When monoclinic O6SnV2 [C2/c, #15] is calculated with DFT (r2SCAN), the heat of formation is -2.2 eV per atom.
We ran DFT (PBEsol) on monoclinic Al2GaInN3Sb [Pm, #6] and found that its heat of formation is -0.4 eV per atom.
In the lab, O4SiZr (I41/amd) shows a formation enthalpy of -2024 kJ/mol, or -3.496 eV/atom (298 K, NIST-JANAF thermochemical tables). When scheelite-type O4SiZr is calculated with DFT-LDA (remark: doubtful: it includes the strain energy of another functional's geometry), the heat of formation is -3.6 eV per atom.
We ran hybrid DFT (HSE06) on tetragonal Ni3P4Sr2 [P-4m2, #115] (remark: doubtful: it includes the strain energy of another functional's geometry) and found that its heat of formation is -0.7 eV per atom.
We ran SevenNet-0 (machine-learned potential) on rhombohedral Ca2HgO3 [R-3m, #166] and found that its heat of formation is -2.2 eV per atom.
When orthorhombic AcNaPb2S3Se [Immm, #71] is calculated with DFT (r2SCAN), the heat of formation is -1.4 eV per atom.
We ran AM05 on hexagonal CrPb2 [P6222, #180] (remark: not the ground state; doubtful: it includes the strain energy of another functional's geometry) and found that its heat of formation is 0.6 eV per atom.
When Zr2CO [R3m] is calculated with hybrid DFT (HSE06) (remark: doubtful: it includes the strain energy of another functional's geometry), the heat of formation is -1.9 eV per atom.
When cubic FeW3 [Fm-3m, #225] is calculated with RPA@PBEsol (remark: not the ground state; doubtful: it includes the strain energy of another functional's geometry), the heat of formation is 0.2 eV per atom.
When orthorhombic CuLaSe2 [Pmma, #51] is calculated with hybrid DFT (HSE06), the heat of formation is -1.4 eV per atom.
We ran DFT-LDA on monoclinic Ag2Al2SSe3 [C2, #5] (remark: doubtful: it includes the strain energy of another functional's geometry) and found that its heat of formation is -0.6 eV per atom.
We ran DFT-LDA on Ga4Al2PSb5 [P3m1] and found that its heat of formation is -0.2 eV per atom.
We ran DFT (r2SCAN) on monoclinic Ca2Ra3Se3SrTe3 [Cm, #8] and found that its heat of formation is -2.1 eV per atom.
When monoclinic HgSe6Sn5 [C2/m, #12] is calculated with hybrid DFT (HSE06) (remark: doubtful: it includes the strain energy of another functional's geometry), the heat of formation is -0.3 eV per atom.
We ran optB88-vdW on orthorhombic Al3GaSc2 [Pmm2, #25] (remark: doubtful: it includes the strain energy of another functional's geometry) and found that its heat of formation is -0.5 eV per atom.
We ran DFT (r2SCAN) on trigonal HfO6Sc2Sr [P-3m1, #164] and found that its heat of formation is -3.5 eV per atom.
We ran BLYP on K5AuO2Se [P4/mmm] and found that its heat of formation is -1.2 eV per atom.
When tetragonal AlReSn [I4mm, #107] is calculated with WC, the heat of formation is 0.0 eV per atom.
We ran DFT (r2SCAN) on Cd5S4Se [Cm] and found that its heat of formation is -0.8 eV per atom.
We ran AM05 on tetragonal CoPtRh2 [I-4m2, #119] (remark: doubtful: it includes the strain energy of another functional's geometry) and found that its heat of formation is 0.0 eV per atom.
We ran r²SCAN+SOC on cubic AlCu2Ta [Fm-3m, #225] and found that its heat of formation is 0.0 eV per atom.
When monoclinic PtS4Zr [Cm, #8] is calculated with DFT (r2SCAN) (remark: doubtful: it includes the strain energy of another functional's geometry), the heat of formation is -0.8 eV per atom.
We ran hybrid DFT (HSE06) on orthorhombic C4NbTa2Ti [Pmm2, #25] and found that its heat of formation is -0.8 eV per atom.
We ran revTPSS on hexagonal Al3Ba2Ge [P-6m2, #187] (remark: doubtful: it includes the strain energy of another functional's geometry) and found that its heat of formation is -0.3 eV per atom.